Simulation summary

| formula | space group | theory | atomic volume [Å³ per atom] | experiment |
|---|---|---|---|---|
| Mg4NiO5 | Ama2 | r²SCAN+U | 9 | - |
| Pr₃SmPd₂Sn₂O₁₄ | Pmm2 | DFT-r2SCAN | 13 | - |
| WBSeS2 | R3m | HSE06+D3 | 16 | - |
| Y₃Ga₃Ti₂O₁₂ (yttrium gallium titanium oxide) | Ia-3d | DFT-r2SCAN | 12 | - |
| Ba₄Sr₄Ca₄H₅F₁₉ | P3m1 | DFT-HSE06 | 17 | - |
| Ba5W4O15 | R-3m | r²SCAN+rVV10 | 14 | - |
| Y₅AlSi₆O₂₁ | P1 | PBE0 | 12 | - |
| Ba₅Ir₂O₁₂ (barium iridium oxide) | R-3m | DFT-r2SCAN | 16 | - |
| Sc₁₂Co₂RuSnSi₂ | Immm | DFT-r2SCAN | 20 | - |
| CsLaMgTe₂S | Cmc2₁ | DFT-HSE06 | 39 | - |
| Mn₈PdSi₁₅O₄₀ | P-1 | r²SCAN+U | 10 | - |
| KVO₂(SeO₃) | P2₁ | DFT-r2SCAN | 18 | - |
| Ce₃ON₃ | I-43m | DFT-r2SCAN | 19 | - |
| V₃(PO₄)₂ (vanadium(II) phosphate) | R-3m | DFT-HSE06 | 10 | - |
| Ca₁₀(CO₃)(PO₄)₆ | P1 | DFT-r2SCAN | 12 | - |
| SrLa₂Se₄ (strontium lanthanum selenide) | I-42d | DFT-r2SCAN | 28 | - |
| TcSn₁₅Ge₃₁Si₁₆S | P1 | DFT-r2SCAN | 24 | - |
| Zr₃N₄ (zirconium(IV) nitride) | C2/c | DFT-r2SCAN | 14 | Zr3N4 (I-43d): volume = 10.94 Å³/atom (diffraction) |
| La4O | P3m1 | DFT-r2SCAN | 30 | - |
| GdIn₃Ga₈ClF₃₅ | P1 | DFT-r2SCAN | 13 | - |
| Ba₃Tb₄O₉ (barium terbium oxide) | R32 | DFT-r2SCAN | 17 | - |
| C | Fd-3m | DFT-HSE06 | 6 | volume = 5.67 Å³/atom (303 K, diffraction) |
| Sc₂Be₁₅Si₂ (scandium beryllium silicide) | R-3m | DFT-r2SCAN | 10 | - |
| BaCaCdGa2GeO8 | P3 | DFT-r2SCAN | 14 | - |
| Co₂GaGe₂ (cobalt gallium germanide) | P-3m1 | DFT-PBEsol | 13 | - |
| MnScHf₃N₅ (manganese scandium hafnium nitride) | Cm | DFT-r2SCAN | 11 | - |
| In5Ga2AlAs8 | P-4 | DFT-HSE06 | 26 | - |
| Cu₂InGaS₄ (copper indium gallium sulfide) | I-42m | DFT-r2SCAN | 20 | - |
| KTi3SnSb2 | P-3m1 | r²SCAN+rVV10 | 25 | - |
| LiSbSeS | Pnma | r²SCAN+rVV10 | 24 | - |
| monoclinic Ta₆S | - | DFT-r2SCAN | 18 | volume = 17.44 Å³/atom (diffraction) |
| Zr16C8Te7I | P-6m2 | DFT-r2SCAN | 18 | - |